Calculated properties

We ran PBE on an isolated sheet of As₄SeS₅ and found that its E_vac − E_CBM is 3.75 eV.
When the (001) surface of Pt3Ag2 [C2/m] (4.5 Å film) is calculated with r2SCAN, the average nearest-neighbor distance ⟨dNN⟩ is 2.709 Å, the slab thickness between the outermost nuclei is 3.752 Å and the shortest interatomic distance d_min is 2.671 Å.
We ran PBE0@PBE on a neutral cadmium vacancy (next to 2 S and 2 Te) in Zn₄Cd₂S₃Te₃ [Cm] (supercell size: 36 atoms) and found that its calculated maximum gap around the Fermi energy is 2.275 eV and its calculated energy separation between the highest filled and lowest empty states is 2.275 eV.
We ran PBE on a neutral hydrogen self-interstitial in H₂InCrO₄ [Pm] (supercell size: 32 atoms) and found that its calculated maximum gap around the Fermi energy is 1.228 eV and its calculated energy separation between the highest filled and lowest empty states is 0.000 eV.
We ran PET-OMAD-S+D3(BJ) (machine-learned potential) on AlGaSb₂ [R3m] and found that its volume per atom is 27.9 Å3/atom.
We ran PBE on Co₂PtNiO₄ [P2/m] and found that its volume per atom is 10.1 Å3/atom.
When WSiC₂ [R3m] is calculated with PBEsol, the unit-cell edge length a is 3.089 Å and the unit-cell parameter c is 16.75 Å.
We ran PBEsol on a neutral nitrogen-on-carbon antisite defect in Zr₄C₃N [Pm3̄m] (supercell size: 32 atoms) and found that its mean outward NN displacement Δr around the defect is 0.005 Å and its maximum host-atom displacement Δr_max is 0.011 Å.
We ran PBE on molybdenum substituting for niobium in D022 Ga₃Nb (20% Mo substitution) and found that its mean density of states in a window of roughly ±0.4 eV centred on EF is 0.269 states/eV per atom.
When a neutral Ge vacancy (site 2 of 2) in GeSi2C2Sn [P3m1] (48-atom cell, from the pure elements) is calculated with PW91 (remark: doubtful: it includes the strain energy of another functional's geometry), the formation energy is -1.76 eV.
We ran PBEsol on the (010) MoW₂ surface [Fmmm] (film thickness 11.1 Å) and found that its mean density of states in a window of roughly ±0.2 eV centred on EF is 0.715 states/eV per atom.
When a neutral Si vacancy in VPtSi [F-43m] (24-atom cell, from the pure elements) is calculated with r2SCAN (remark: doubtful), the formation energy is 2.53 eV.
We ran HSE06@PBE on the (001) surface of GeSiO4 [C2] (12.7 Å film) and found that its valence band maximum below the vacuum level is 9.62 eV.
We ran HSE06 on neutral fluorine at an interstitial site in Ge₂SbAlTe₅ [P3m1] (supercell size: 36 atoms) (remark: doubtful: the step to a band edge, which was taken from another method's bands, may not hold here) and found that its calculated energy separation between the highest filled and lowest empty states is 0.000 eV.
We ran PET-OMAD-S (machine-learned potential) on InB₃N₄ [P4̄3m] and found that its formation energy from the elements is -0.34 eV/atom.
When antimony substituting for silicon (site 3 of 4) in SiO₂ [P1] (site fraction 1/8) is calculated with revPBE (remark: doubtful: it includes the strain energy of another functional's geometry), the energy of substitution is 6.06 eV.
We ran PBEsol on Nb4CoP [P4/mcc] and found that its mean density of states in a window of roughly ±0.4 eV centred on EF is 0.895 states/eV per atom.
We ran HSE06@PBE on Ge₄Si [C2/m] and found that its calculated lowest direct bandgap is 1.464 eV. In the lab, Si0.2Ge0.8 (hexagonal (lonsdaleite, 2H) random alloy, P63/mmc) shows a band gap of 0.57 eV (nanostructure, 4 K, photoluminescence).
We ran LDA on Hg₄SeTeS₂ [Pmm2] and found that its volume per atom is 27.7 Å3/atom.
We ran revTPSS on TiSc₂SiO₇ [Cm] (remark: doubtful: it includes the strain energy of another functional's geometry) and found that its formation energy from the elements is -3.22 eV/atom.
When PbKP [Imma] is calculated with PET-OMat-S (machine-learned potential), the elastic-constant Debye temperature TD is 173.7 K.
We ran PBE on the (110) ScYN₂ surface [P4/mmm] (film thickness 16.5 Å) (remark: doubtful: the gap is so narrow that the bands may be crossed or inverted) and found that its calculated lowest direct bandgap is 0.072 eV.
We ran PBE on a neutral Ni vacancy (site 1 of 3) in PdNi3Si4 [P21/m] (32-atom cell) and found that its mean density of states in a window of roughly ±0.4 eV centred on EF is 0.310 states/eV per atom.
When the (112̄0) ZnSiAsBi surface [R3m] (film thickness 8.3 Å) is calculated with PBEsol, the valence band maximum below the vacuum level is 4.63 eV.